B2 RuAl (Pm-3m), (110) biaxial strain, ε = +1.6% by DFT-r2SCAN -> volumetric mass density 7.851 g cm⁻³, mean nearest-neighbor separation 2.578 Å, d_min(Ru–first shell) 2.578 Å, longest Ru–neighbour distance in the first coordination sphere 2.624 Å, strain perpendicular to the (110) plane -1.080 % [experimental value: unstrained RuAl (CsCl type (B2), Pm-3m): density = 7.87 g/cm³ (theoretical density)]
orthorhombic CsPbBr3 (Pnma), -1.5% biaxial strain in the (010) plane by DFT-r2SCAN -> lattice parameter a 9.703 Å, lattice constant b 4.671 Å, length of lattice vector c 16.69 Å, volumetric mass density 5.092 g cm⁻³, mean nearest-neighbor separation 3.111 Å, d_min(Pb–first shell) 2.858 Å [experimental value: CsPbBr3 (perovskite, Pnma): a = 5.874 Å (on the paper's own axes); unstrained CsPbBr3 (orthorhombic, Pnma): density = 4.86 g/cm³]
scheelite-type SrMoO₄ (I4₁/a), P = 16 GPa by DFT-r2SCAN -> atomic volume 12.6 Å^3/atom [experimental value: SrMoO4 (I41/a) at ambient pressure: volume = 14.59 Å³/atom (diffraction)]
Ti3V3C4 (P3m1) by mBEEF -> near-Fermi-level density of states (DOS, window half-width ≈ 0.2 eV) 0.447 states/eV per atom, DOS spin polarization near EF 1.27 %, largest single-site spin moment (m_max) 0.952 μB